Computed values

According to hybrid DFT (HSE06), AlAg₃ (I4/mmm) has a calculated band gap of 0.00 eV. According to DD-RSH-CAM, BiMgRb (P4/nmm) has a calculated band gap of 0.98 eV. According to vdW-DF2, AlCo₂Ge₂ (P3̄m1) has a calculated band gap of 0.00 eV. At the hybrid DFT (HSE06) level, PbCs₂Br₄ (C2/m) shows a calculated band gap of 3.72 eV. According to DD-r2SCANH, HfGe2N4 (I-42d) has a calculated band gap of 4.13 eV. At the DFT (LDA) level, C₂HgN₂S₂ (C2/m) (at 2 GPa) shows a calculated band gap of 1.66 eV. According to SCAN0, ordered Sc₀.₆Al₀.₄N (R3̄m) (+2% biaxial strain parallel to (0001)) has a calculated band gap of 2.57 eV. At the hybrid DFT (HSE06) level, Cr₃N₂ (R3̄m) shows a calculated band gap of 0.00 eV. At the hybrid DFT (HSE06) level, SnCaBa₂Se₄ (P2/m) shows a calculated band gap of 2.22 eV. According to hybrid DFT (HSE06), BiSrBaSbO₆ (Cm) has a calculated band gap of 2.97 eV. According to hybrid DFT (HSE06), Zr₂Te (P6₃/mmc) has a calculated band gap of 0.00 eV. According to DFT (PBEsol), SnPb₃Se₃Te (R3m) (-3% biaxial strain parallel to (0001)) has a calculated band gap of 0.00 eV. According to HSE06+D3(BJ), ZrSn3Se8 (P2/m) (remark: doubtful) has a calculated band gap of 0.31 eV. According to AM05, NbVAs₂P₂ (Cm) (in the TaNbAs₂P₂ lattice) has a calculated band gap of 0.00 eV. At the TASK level, TlLi₂I₃ (P4̄m2) shows a calculated band gap of 4.45 eV. At the LAK level, In₄As₂NP (Cm) (+3% [001] uniaxial strain) shows a calculated band gap of 0.00 eV. According to DD-RSH-CAM, Sr₄BrCl₃I₄ (P1) has a calculated band gap of 6.66 eV. At the hybrid DFT (HSE06) level, LiScPtSi (F-43m) (-1% biaxial strain in the (001) plane) shows a calculated band gap of 1.61 eV. At the DFT (r2SCAN) level, AlGa₃B₃N₇ (R3m) (at 8 GPa) shows a calculated band gap of 3.22 eV. At the hybrid DFT (HSE06) level, hexagonal SnNi₃ shows a calculated band gap of 0.00 eV. In experiments on it, the band gap is 0 eV (metallic, no gap). At the BEEF-vdW level, Si₃Ni₂ (I4/mmm) shows a calculated band gap of 0.00 eV. According to hybrid DFT (HSE06), KHF₂ (R3̄m) has a calculated band gap of 8.67 eV. According to PBEsol+DMFT, NbZn (P21/m) (on the lattice of MoZn) has a calculated band gap of 0.00 eV. At the HISS level, AgSbF₆ (R3̄) (at 6 GPa) shows a calculated band gap of 4.97 eV. According to PBEsol+DMFT, MnS₂ (R3̄m) (+1.2% biaxial strain parallel to (0001)) has a calculated band gap of 0.72 eV. Experimentally, unstrained MnS2 (Pa-3) has a band gap of 2.0 eV (approximate value quoted from Zhou et al.). According to SCAN0, wurtzite GaAs (P6₃mc) has a calculated band gap of 2.08 eV. As measured, GaAs (sphalerite, F-43m) has a band gap of 1.43 eV (at Γ). At the DFT (LDA) level, InAl3Sb4 (Pmm2) shows a calculated band gap of 0.75 eV. At the hybrid DFT (HSE06) level, Al₂BiLaO₆ (R3) (+3% biaxial strain parallel to (0001)) shows a calculated band gap of 4.45 eV. At the hybrid DFT (HSE06) level, Ga₃CuSb₂Te₂ (P4̄m2) shows a calculated band gap of 0.60 eV. At the hybrid DFT (HSE06) level, Mg₄Se₃O (P4̄3m) (in the Mg₄Te₃O lattice) shows a calculated band gap of 1.59 eV. At the PBE0 level, In4Al4P3As5 (Cm) shows a calculated band gap of 2.28 eV. According to HISS, HgAg₂SiSe₄ (I4̄2m) has a calculated band gap of 1.35 eV.